Within HSE06+D3(BJ), C3H6N8O6 [P-1] (at 2 GPa) is found to have a calculated bandgap energy of 3.09 eV.

Within DFT-LDA, In6O [#166] is found to have a calculated bandgap energy of 0.00 eV.

Within HISS, Ti4CoNiAl5 [Pm] (-3% biaxial strain in the (010) plane) is found to have a calculated bandgap energy of 0.00 eV.

Within HSE, Hf6P2As [#189] is found to have a calculated bandgap energy of 0.00 eV.

Ga7N2As3Sb2 [R3m] (at 0.5 GPa) was studied in HSE, where its calculated bandgap energy equals 0.00 eV.

Within HSE, CaMgSb [#139] (-3% uniaxial strain along [001]) is found to have a calculated bandgap energy of 0.00 eV.

Within HSE, La5As4Sb [I4/mmm] (+0.75% biaxial strain in the (001) plane) is found to have a calculated bandgap energy of 0.00 eV.

Within HSE, Pb5SnS3Te3 [#156] (+1.2% uniaxial strain along [0001]) is found to have a calculated bandgap energy of 0.66 eV.

Within SOGGA, Zr3Bi2Sb [#63] (-1.5% uniaxial strain along [010]) is found to have a calculated bandgap energy of 0.00 eV.

SiBi4Te7 [#164] was studied in DFT-LDA, where its calculated bandgap energy equals 0.46 eV.

C8H8I4 [#14] (+2% uniaxial strain along [010]) was studied in DSH, where its calculated bandgap energy equals 4.56 eV.

Within HSE, CoBiO3 [#221] is found to have a calculated bandgap energy of 2.07 eV. Experimentally, CoBiO3 (tetragonal perovskite, P4mm) has a band gap of 1.7 eV (powder, soft X-ray emission and absorption).